YOBr (space group #129) was studied in PBEsol, where its computed lowest direct band-gap energy E_dir equals 4.399 eV.

Measurements on unstrained SiO2 (P42/mnm) find an optical gap of 8.75 eV (single crystal, 290 K, optical absorption threshold). beta-cristobalite SiO2 (space group #122) (applied [110]–[001] shear of +3.6%) was studied in MS2, where its computed lowest direct band-gap energy E_dir equals 6.206 eV.

Bi2Sb2SeSTe4 (space group #10) was studied in HSE06+D3(BJ), where its computed lowest direct band-gap energy E_dir equals 0.227 eV.

Ag2CdGeSe2Te2 (space group #5) (+0.5% strain applied along the [010] axis) was studied in M06-SX, where its computed lowest direct band-gap energy E_dir equals 0.861 eV.

RbScTe2 (space group #194) was studied in HSE06, where its computed lowest direct band-gap energy E_dir equals 2.321 eV.

Zn3CdSSe2Te (space group #1) (+1.6% strain applied along the [001] axis) was studied in PBEsol, where its computed lowest direct band-gap energy E_dir equals 0.904 eV.

As measured, unstrained MgTe (zincblende, F-43m) has a band gap of 3.4 eV (direct, low temperature). zinc-blende MgTe (uniaxially strained by +2% along [001], zero transverse strain) was studied in r2SCAN, where its computed lowest direct band-gap energy E_dir equals 2.990 eV.

Within WC, Cs2CoS2F (space group #164) (+0.75% strain applied along the [0001] axis) is found to have a computed lowest direct band-gap energy E_dir of 0.913 eV.

As measured, Lu2Si2O7 (C2/m) has an optical gap of 7.15 eV (10 K, exciton peak in synchrotron VUV luminescence excitation). Lu2Si2O7 (space group Fd-3m) was studied in r2SCAN0+SOC, where its computed lowest direct band-gap energy E_dir equals 8.365 eV.

skutterudite IrSb3 ((111)-plane biaxial strain: -2.4%, cell clamped out of plane) was studied in r2SCAN, where its computed lowest direct band-gap energy E_dir equals 0.528 eV.

Within LDA, Mg2AgGaSe4 (space group I-42m) is found to have a computed lowest direct band-gap energy E_dir of 1.226 eV.

Na3Ba3AsSb2 (space group #189) was studied in HSE06, where its computed lowest direct band-gap energy E_dir equals 1.238 eV.

RbPtO6Cl (space group #149) (-1% strain applied along the [0001] axis) was studied in HSE06, where its computed lowest direct band-gap energy E_dir equals 3.424 eV.

KMg4Sb3 (space group #166) ((0001)-plane biaxial strain: +3%, cell clamped out of plane) was studied in GW (G0W0 from r2SCAN), where its computed lowest direct band-gap energy E_dir equals 1.511 eV.

Within PBE0, CsHS3 (space group #4) is found to have a computed lowest direct band-gap energy E_dir of 3.856 eV.

Within rMGGAC, CaRhO6Cl (space group #149) is found to have a computed lowest direct band-gap energy E_dir of 1.560 eV.

Within M06, tetragonal SiS2 ((110) biaxial strain, ε = -1.6%) is found to have a computed lowest direct band-gap energy E_dir of 5.048 eV.

Experimentally, As2S3 (phase not stated) has a smallest direct gap of 2.9 eV (single crystal, optical absorption and reflectivity). As2S3 (space group Pnma) was studied in rVV10, where its computed lowest direct band-gap energy E_dir equals 1.122 eV.

Within r2SCAN, YGaAlAs3 (space group C2221) (on the lattice of InGaAlAs3) is found to have a computed lowest direct band-gap energy E_dir of 1.518 eV.

Ba2Lu2AgAuSe2Te4 (space group #38) was studied in DD-r2SCANH, where its computed lowest direct band-gap energy E_dir equals 2.068 eV.

AgCuIn2Te4 (space group #121) ((001) biaxial strain, ε = -1%) was studied in B3LYP, where its computed lowest direct band-gap energy E_dir equals 0.949 eV.

TlSbCl6 (space group #12) was studied in HSE06, where its computed lowest direct band-gap energy E_dir equals 3.034 eV.

In experiments on MgGa2Se4 (defect chalcopyrite-like, tetragonal, I-4), the band gap is 2.96 eV (powder, 300 K, UV-Vis-NIR diffuse reflectance). MgGa2Se4 (space group #111) was studied in PBEsol+D3(BJ)-ATM, where its computed lowest direct band-gap energy E_dir equals 1.341 eV.

MgTl2SiTe4 (space group #121) (-3% strain applied along the [100] axis) was studied in HSE06, where its computed lowest direct band-gap energy E_dir equals 1.149 eV, its E_strain equals 2.379 meV atom⁻¹ and its applied uniaxial stress (σ > 0 for tension) equals -0.805 GPa.